We ran MACE-MPA-0 (machine-learned potential) on Al2InN3 (space group Cmc2_1, no. 36) and found that its modulus of rigidity (Hill average) is 83.84 GPa, its Young's modulus E in the Hill approximation is 215.6 GPa, its VRH Poisson's ratio is 0.286, its HV (empirical estimate) is 12.66 GPa, its polycrystalline P-wave velocity is 7.654 km s⁻¹ and its polycrystalline transverse sound velocity is 4.191 km s⁻¹.

We ran DFT (LDA) on a free-standing 2D crystal of BN (space group P-6m2, no. 187) (3 ML) and found that its electron affinity χ is 1.75 eV. Experiment gives BN (cubic, F-43m) an electron affinity of -0.3 eV.

When PbKP (space group Imma, no. 74) is calculated with DFT-PBE (remark: doubtful: the cell and its end members may not have kept one structure), the enthalpy of mixing ΔH_mix from the Fd-3m end members KPb2 and KP2 is -38.90 meV/atom.

When a Ta_{Nb} center in WNbC (space group P4/nmm, no. 129) (1 in every 8 substituted) is calculated with DFT-PBEsol, the DOS near EF (about ±0.4 eV) is 0.494 states/eV per atom.

We ran HSE06@PBE on the Li3PS2Se2(100) surface (space group P-42_1m, no. 113) (slab thickness = 15.4 Å) and found that its electron affinity χ is 3.72 eV.

When m-NbLaO4 is calculated with SevenNet-0 (machine-learned potential) (remark: doubtful: this method may have relaxed the cell to another structure than the given one), the average volume per atom is 14.5 Å3/atom. In experiments on it, the volume is 13.85 Å³/atom (diffraction).

We ran DFT-PBE on the Co3Ge2(11-20) surface (space group P-6m2, no. 187) (slab thickness = 3.9 Å) (remark: doubtful: it includes the strain energy of another functional's geometry) and found that its specific surface energy is 1.28 J/m2.

When BiSbSeTe2 (space group R3m, no. 160) is calculated with PBE+D3 (remark: doubtful: the gap is so narrow that the bands may be crossed or inverted), the calculated band gap is 0.12 eV.

We ran DFT-r2SCAN on InGaNAs (space group R3m) and found that its a-axis lattice constant is 3.696 Å, its c-axis lattice parameter is 19.41 Å, its calculated density is 5.934 g/cc, its nearest-neighbor distance averaged over all atoms is 2.244 Å and its closest atom–atom distance is 2.162 Å.

When a neutral La vacancy in LaH2F (space group P6/mmm) (32-atom cell, from the pure elements) is calculated with RPBE (remark: doubtful: it includes the strain energy of another functional's geometry), the formation enthalpy is 10.85 eV.

We ran DFT-PBE on the NiCo2Si6(100) surface (space group I4/mmm, no. 139) (slab thickness = 5.7 Å) and found that its nearest-neighbor distance averaged over all atoms is 2.305 Å, its slab thickness between the outermost nuclei is 3.813 Å and its closest atom–atom distance is 2.286 Å.

We ran DFT-HSE06 on a sheet of GeSb2Se2Te2 (space group Cm) (1 layer) (remark: doubtful) and found that its ionisation energy is 6.19 eV.

We ran DFT-PBEsol on the beta-Sn(110) surface (slab thickness = 16.5 Å) and found that its nearest-neighbor distance averaged over all atoms is 2.991 Å, its slab thickness between the outermost nuclei is 14.43 Å and its closest atom–atom distance is 2.964 Å.

When a neutral In-on-Ga antisite in In2GaAlP4 (space group Pmm2) (32-atom cell, from the pure elements) is calculated with DFT-PBE, the formation enthalpy is 0.33 eV.

We ran DFT (LDA) on the AlSc2N3(001) surface (space group Immm, no. 71) (slab thickness = 4.6 Å) (remark: doubtful: it includes the strain energy of another functional's geometry) and found that its specific surface energy is 3.41 J/m2.

When a free-standing 2D crystal of ZrSe3 (space group P2_1/m, no. 11) (1L) is calculated with r2SCAN+rVV10, the calculated band gap is 0.86 eV. Experiment gives bulk ZrSe3 (ZrSe3 type, P21/m) an optical gap of 1.25 eV.